HSE06@PBE predicts that a 2D sheet of GeSe (-0.8% in-plane biaxial strain) has a calculated band gap of 1.16 eV.

DFT-PBE gives CaGa2 [P63/mmc] (at 0.5 GPa) a volume of 21.5 Å³/atom.

DFT-PBEsol predicts that CuCrHfSe4 [P2/m] (-1% [001] uniaxial strain) has a volume of 19.4 Å³/atom.

Measurements on Cr3P2O8 (P21/c) find a = 4.964 Å (single crystal, single-crystal diffraction, on the paper's own axes). PBE+U gives Cr3P2O8 [P21/c] a lattice constant a of 5.052 Å, a lattice constant b of 9.677 Å, a lattice constant c of 8.228 Å and a β of the conventional cell of 126.7 °.

DFT-r2SCAN gives Zr3AlC2 MAX phase an energy of formation of -0.90 eV/atom.

SevenNet-l3i5 (machine-learned potential) gives Ti4CdSnC2 [P-6m2] a bulk modulus of 118 GPa.

revPBE predicts that LuGaAl2O6 [R3] has a volume of 10.5 Å³/atom.

CHGNet 0.3.0 (machine-learned potential) predicts that orthorhombic BiNiO3 (ε_biax = +1% in the (001) plane) has an energy relative to the unstrained cell of 1.978 meV/atom and a mean in-plane stress, positive in tension of 1.490 GPa.